DFT results

compound	symmetry	system	method	remark	result	experimental value
Ta3CoAl2C	Fd-3m, No. 227	-	GGA-PBE	-	largest spin moment on one atom 0.000 μB	-
MnAl4	Im-3m, No. 229	keeping the MnGa4 lattice	LDA	-	largest spin moment on one atom 0.457 μB	-
CdMg2CoO4	Pm	-	r²SCAN	-	largest spin moment on one atom 2.624 μB	-
Mn3S2Se	I-4m2, No. 119	ferromagnetic (100) sheets with alternating magnetization	revPBE	-	largest spin moment on one atom 4.438 μB; energy relative to the ferromagnetic start -228.0 meV per Mn atom	-
LiCr2InF8	I422, No. 97	(001)-plane biaxial strain: +2.4%	GGA-PBE	-	largest spin moment on one atom 3.656 μB; energy relative to the unstrained cell 3.883 meV/atom; mean in-plane stress, positive in tension 2.572 GPa	-
GdCu6Zn2In4	Immm, No. 71	-	PBE+U	-	largest spin moment on one atom 6.940 μB	-
ZrTi2VO8	Cm, No. 8	-	GGA-PBE	-	largest spin moment on one atom 1.037 μB	-
Tl2Ba2CuO6	I4/mmm, No. 139	(100)-plane biaxial strain: +0.75%	GGA-PBE	-	largest spin moment on one atom 0.007 μB; energy relative to the unstrained cell 0.431 meV/atom	-
LuFeSi2	Pnma, No. 62	-	GGA-PBE	-	largest spin moment on one atom 0.000 μB	-
MnTe	P6_3/mmc, No. 194	+2% strain along the [11-20] axis, no transverse cell relaxation	HSEsol	not the ground state	largest spin moment on one atom 4.282 μB	MnTe (P63/mmc): ordered moment 4.62 μB (for Mn, at 2 K, by neutron diffraction, on a single crystal)
RuPtAgAl	P-43m, No. 215	-	GGA-PBEsol	doubtful	largest spin moment on one atom 0.544 μB	-
ZrNb2Co9	I4/mmm, No. 139	-	GGA-PBE	-	largest spin moment on one atom 1.070 μB	-